DFT results

PBE+D3(BJ) run on barium strontium bismuth chloride (BaSrBiCl) [P4/mmm] (remark: doubtful: it includes the strain energy of another functional's geometry) finished: formation energy from the elements = -1.55 eV/atom
DFT-PBEsol run on yttrium lutetium oxide (YLuO₃) [R32] (remark: doubtful: it includes the strain energy of another functional's geometry) finished: formation energy from the elements = -3.59 eV/atom
DFT-PBEsol run on InGa₂Al₃As₃P₃ [P1] finished: formation energy from the elements = -0.38 eV/atom
DFT-r2SCAN run on Co2GeSi [P21] finished: formation energy from the elements = -0.26 eV/atom
PET-MAD-S 1.6 (machine-learned potential) run on La-Ag-Mg-In compound La₄Ag₈MgIn₃ [Pm-3m] finished: formation energy from the elements = -0.36 eV/atom
SevenNet-0+D3(BJ) (machine-learned potential) run on ordered Zn₀.₅Cd₀.₅PO₃ [R3] finished: formation energy from the elements = -1.52 eV/atom
DFT-PBE run on Li-Ag-Au compound Li₂AgAu₅ [C222] finished: formation energy from the elements = -0.32 eV/atom
DFT-r2SCAN run on Ru-Pt compound Ru₃Pt [Imm2] (remark: doubtful: it includes the strain energy of another functional's geometry) finished: formation energy from the elements = 0.07 eV/atom
DFT-PBEsol run on Hf₄CN [Cmmm] finished: formation energy from the elements = -1.05 eV/atom
TPSS run on tantalum zirconium nitride (TaZrN) [P31m] (remark: doubtful: it includes the strain energy of another functional's geometry) finished: formation energy from the elements = -1.13 eV/atom
DFT-PBEsol run on GeSiCSn [R3m] finished: formation energy from the elements = 0.37 eV/atom
DFT-PBE run on ZnSiO3 [Imm2] finished: formation energy from the elements = -2.04 eV/atom [lab value: ZnSiO3 (phase not stated): formation enthalpy = -1232 kJ/mol (298 K)]
DFT-PBE run on Mg2HgZn2Te5 [R3m] finished: formation energy from the elements = -0.55 eV/atom
revPBE run on PdPtTe2 [R3m] (remark: doubtful: it includes the strain energy of another functional's geometry) finished: formation energy from the elements = -0.27 eV/atom
PET-OMAD-S (machine-learned potential) run on ordered In₀.₅Ga₀.₅P [Cm] finished: formation energy from the elements = -0.29 eV/atom
PBE+D3 run on ordered CdTe₀.₂₅Se₀.₅S₀.₂₅ [P-42m] (remark: doubtful: it includes the strain energy of another functional's geometry) finished: formation energy from the elements = -0.58 eV/atom
rev-vdW-DF2 run on GeSb₂Te₄ [R3m], freestanding sheet, 1 monolayer finished: formation energy from the elements = -0.06 eV/atom
PET-OMat-S (machine-learned potential) run on TiWC2 [R-3m] finished: formation energy from the elements = -0.45 eV/atom
optB88-vdW run on InGa5Te6 [Cm] (remark: doubtful: it includes the strain energy of another functional's geometry) finished: formation energy from the elements = -0.33 eV/atom
RPBE run on BaCaTiNbO₆ [P4mm] (remark: doubtful: it includes the strain energy of another functional's geometry) finished: formation energy from the elements = -2.91 eV/atom
PET-MAD-S 1.6 (machine-learned potential) run on CrB-type CaSi [Cmcm] finished: formation energy from the elements = -0.61 eV/atom [lab value: formation enthalpy = -99.21 kJ/mol (powder, 298 K, Knudsen effusion mass spectrometry and microbalance)]
MACE-MPA-0 (machine-learned potential) run on ordered SrZr₀.₅Ti₀.₅O₃ [Fm-3m] finished: formation energy from the elements = -3.32 eV/atom
PET-OMAD-S (machine-learned potential) run on ordered GaAs₀.₂Sb₀.₈ [R3m] finished: formation energy from the elements = -0.14 eV/atom
DFT (LDA) run on HfSSe [Cm], sheet, 1 layer (remark: doubtful: it includes the strain energy of another functional's geometry) finished: formation energy from the elements = -1.51 eV/atom
DFT-PBE run on RhCo [R-3m] finished: formation energy from the elements = 0.07 eV/atom
revPBE run on PdNiSi2 [Pmn21] (remark: doubtful: it includes the strain energy of another functional's geometry) finished: formation energy from the elements = -0.39 eV/atom
PBE+D3(BJ) run on hafnium vanadium selenide (HfVSe₄) [C2/m], freestanding sheet, 1 monolayer finished: formation energy from the elements = -0.84 eV/atom
DFT-PBE run on CsRb₃IrCuC₄ [P3m1] (remark: doubtful: it includes the strain energy of another functional's geometry) finished: formation energy from the elements = 0.15 eV/atom
SevenNet-l3i5 (machine-learned potential) run on hafnium platinum silicide (HfPtSi) [Pnma] finished: formation energy from the elements = -1.11 eV/atom
MACE-MPA-0 (machine-learned potential) run on Au-Cu-Sn compound AuCuSn₈ [C222] finished: formation energy from the elements = -0.02 eV/atom
DFT (LDA) run on AlB₃N₄, freestanding sheet finished: formation energy from the elements = -1.14 eV/atom
DFT (LDA) run on rutile-type ZrO2 [P42/mnm] (remark: doubtful: it includes the strain energy of another functional's geometry) finished: formation energy from the elements = -3.77 eV/atom [lab value: ZrO2 (phase not stated): formation enthalpy = -1100.6 kJ/mol (298 K)]